Computed values

| Compound | Symmetry | Case | Method | Result | measured |
|---|---|---|---|---|---|
| B2 RhY | Pm-3m | Ir at the Rh position, Ir doping level: 6.25% | PBEsol | unit-cell parameter a 3.382 angstrom; average distance from the dopant site to its 8 nearest neighbors 2.923 angstrom; volume change per atom -0.027 % | - |
| BaTiSe2H2 | Pmm2 | - | PBE | unit-cell parameter a 3.707 angstrom; unit cell dimension b 3.886 angstrom; lattice parameter c 7.198 angstrom | - |
| ordered Hf0.75Zr0.25O2 | I-42m | - | r²SCAN | unit-cell parameter a 5.051 angstrom; lattice parameter c 10.38 angstrom; crystal density 9.469 g/cm^3; average nearest-neighbor distance 2.052 angstrom; average distance from Zr to its 4 nearest neighbors 2.078 angstrom | - |
| α-NiS | - | - | PBEsol | unit-cell parameter a 3.407 angstrom; lattice parameter c 5.076 angstrom | a = 9.616 Å (hexagonal) |
| ilmenite-type MnO3Sn | - | - | r²SCAN | unit-cell parameter a 5.361 angstrom; lattice parameter c 14.48 angstrom | a = 5.359, c = 14.505 Å (diffraction) |
| zincblende GaSb | - | Si at the Ga position, on 1 of 16 sublattice sites | PBEsol | unit-cell parameter a 6.129 angstrom; average distance from the dopant site to its 4 nearest neighbors 2.628 angstrom; volume change per atom 0.729 % | - |
| NiSi | Pmmn | - | PBEsol | unit-cell parameter a 2.966 angstrom; unit cell dimension b 3.261 angstrom; lattice parameter c 4.677 angstrom; crystal density 6.371 g/cm^3; average nearest-neighbor distance 2.334 angstrom; closest atom–atom distance 2.334 angstrom | a = 3.027 Å (powder XRD, on the paper's own axes); NiSi (Pnma): density 5.99 g/cm³ |
| AlCo3Pt2 | P2/m | Zn at the Pt position (site 1 of 3), Zn doping level: 12.5% | PBE | unit-cell parameter a 5.818 angstrom; unit cell dimension b 3.739 angstrom; lattice parameter c 7.448 angstrom; average distance from the dopant site to its 12 nearest neighbors 2.610 angstrom; volume change per atom -0.983 % | - |
| BiBrInP | - | 2D sheet, at an in-plane biaxial strain of +2% | PBEsol | unit-cell parameter a 4.083 angstrom; separation of the outermost nuclei along the surface normal 4.790 angstrom | - |
| Ga2H2Sr | P-3m1 | - | r²SCAN | unit-cell parameter a 4.378 angstrom; lattice parameter c 4.726 angstrom | a = 4.393, c = 4.699 Å |
| PbSi5Sn2 | Cm | P at the Pb position, on 1 of 4 sublattice sites | PBE | unit-cell parameter a 8.242 angstrom; unit cell dimension b 8.327 angstrom; lattice parameter c 5.960 angstrom; average distance from the dopant site to its 4 nearest neighbors 2.443 angstrom; volume change per atom -2.800 % | - |
| Ta2C | Pbcn | - | PBEsol | unit-cell parameter a 4.901 angstrom; unit cell dimension b 6.207 angstrom; lattice parameter c 5.365 angstrom; crystal density 15.22 g/cm^3; average nearest-neighbor distance 2.161 angstrom; closest atom–atom distance 2.161 angstrom | Ta2C (hexagonal close-packed): density 15.22 g/cm³ (x-ray) |
| face-centered cubic Cu | - | substitutional Ni atom, on 1 of 27 sublattice sites | PBE | unit-cell parameter a 3.630 angstrom; average distance from the dopant site to its 12 nearest neighbors 2.556 angstrom; volume change per atom -0.370 % | - |
| CoCu2 | I4/mmm | - | PBEsol | unit-cell parameter a 2.459 angstrom; lattice parameter c 11.03 angstrom; crystal density 9.265 g/cm^3; average nearest-neighbor distance 2.459 angstrom; closest atom–atom distance 2.459 angstrom | - |
| GeS2Se2Sn | P2_1/m | - | PBE+D3(BJ) | unit-cell parameter a 6.305 angstrom; unit cell dimension b 3.639 angstrom; lattice parameter c 11.74 angstrom; crystal density 5.098 g/cm^3; average nearest-neighbor distance 2.519 angstrom; angle between the a and c axes of the conventional cell 90.42 degrees | - |
| CGeSi2 | P-4m2 | (001) biaxial strain ε∥ = -1%, ordered-cell indexing | PBE | unit-cell parameter a 3.416 angstrom; lattice parameter c 5.167 angstrom | - |
| Li4RhH4 | I4/m | - | PBEsol | unit-cell parameter a 6.224 angstrom; lattice parameter c 4.020 angstrom | a = 6.36 Å (single crystal, single-crystal X-ray precession photographs) |
| HfO8Sn3 | C222 | Sb at the Sn position (site 2 of 2), on 1 of 12 sublattice sites | r²SCAN | unit-cell parameter a 5.644 angstrom; unit cell dimension b 10.43 angstrom; lattice parameter c 5.643 angstrom; average distance from the dopant site to its 6 nearest neighbors 2.057 angstrom; volume change per atom 0.742 % | - |
| CaLi2 | I4_1/amd | Na at the Ca position, on 1 of 8 sublattice sites | PBEsol | unit-cell parameter a 6.117 angstrom; lattice parameter c 8.658 angstrom; average distance from the dopant site to its 16 nearest neighbors 3.628 angstrom; volume change per atom -0.807 % | - |
| ordered WSe1.5Te0.5 | P-1 | - | rev-vdW-DF2 | unit-cell parameter a 3.361 angstrom; unit cell dimension b 5.806 angstrom; lattice parameter c 13.80 angstrom | - |
| Fe2Co2PtNi7 | Pmm2 | Cu substituting for Ni (site 4 of 7), 14.3% Cu | PBEsol | unit-cell parameter a 3.527 angstrom; unit cell dimension b 3.558 angstrom; average distance from the dopant site to its 12 nearest neighbors 2.520 angstrom; volume change per atom 0.715 % | - |
| Pt4S2Se3Te3 | P3m1 | - | PBE+D3(BJ) | unit-cell parameter a 3.839 angstrom; lattice parameter c 19.30 angstrom | - |
| Cl6LuY | - | S at the Cl position in a sheet, on 1 of 24 sublattice sites | PBEsol | unit-cell parameter a 6.772 angstrom; separation of the outermost nuclei along the surface normal 3.227 angstrom; average distance from the dopant site to its 2 nearest neighbors 2.670 angstrom; ΔA_atom/A_atom -0.255 % | - |
| Mg3Sb2 | P-3m1 | In substituting for Mg (6-fold site), under -1.5% of biaxial strain in the (0001) plane, 1 in 27 | PBEsol | unit-cell parameter a 4.484 angstrom; lattice parameter c 7.270 angstrom; average distance from the dopant site to its 6 nearest neighbors 3.094 angstrom; volume change per atom 0.585 % | - |